{"formula": "cubic intermetallic Nb6IrRh", "sg": "Pm-3, no. 200", "xc": "vdW-DF2", "remark": "doubtful: it includes the strain energy of another functional's geometry", "formation energy per atom [eV per atom]": -0.3}
{"formula": "orthorhombic intermetallic Mo2AlNi", "sg": "Cmmm, no. 65", "xc": "RPA@PBEsol", "remark": "doubtful: it includes the strain energy of another functional's geometry", "formation energy per atom [eV per atom]": 0.0}
{"formula": "sodalite-type C4A3", "xc": "DFT (LDA)", "remark": "doubtful: it includes the strain energy of another functional's geometry", "formation energy per atom [eV per atom]": -3.4}
{"formula": "rhombohedral CdHg3SeTe3", "sg": "R3m, no. 160", "xc": "PET-MAD-S 1.6 (machine-learned potential)", "formation energy per atom [eV per atom]": -0.3}
{"formula": "Mo2MnS2Se4", "sg": "P3m1", "xc": "DFT-r2SCAN", "remark": "not the ground state; doubtful: it includes the strain energy of another functional's geometry", "formation energy per atom [eV per atom]": -0.7}
{"formula": "Rb2NaRhI4Br2", "sg": "C2/m", "xc": "r²SCAN+D3(BJ)", "formation energy per atom [eV per atom]": -1.4}
{"formula": "hexagonal intermetallic CaPt3Cu2", "sg": "P6/mmm, no. 191", "xc": "AM05", "formation energy per atom [eV per atom]": -0.5}
{"formula": "CsICl2", "sg": "P63/mmc", "xc": "DFT-r2SCAN", "formation energy per atom [eV per atom]": -1.3, "experiment": "CsICl2 (R-3m): formation enthalpy = -511 kJ/mol (powder, reaction calorimetry with aqueous silver nitrate)"}
{"formula": "CaZnCl4", "sg": "I41/a", "xc": "PET-MAD-S 1.6 (machine-learned potential)", "formation energy per atom [eV per atom]": -2.1}
{"formula": "cubic platinum aluminum silicide (PtAlSi)", "sg": "F-43m, no. 216", "xc": "PET-OMAD-S (machine-learned potential)", "formation energy per atom [eV per atom]": -0.8}
{"formula": "orthorhombic Fe2PdPtNi4B4", "sg": "Amm2, no. 38", "xc": "DFT-HSE06", "formation energy per atom [eV per atom]": -0.2}
{"formula": "LiSrZnF6", "sg": "P312", "xc": "revTPSS", "remark": "doubtful: it includes the strain energy of another functional's geometry", "formation energy per atom [eV per atom]": -2.7}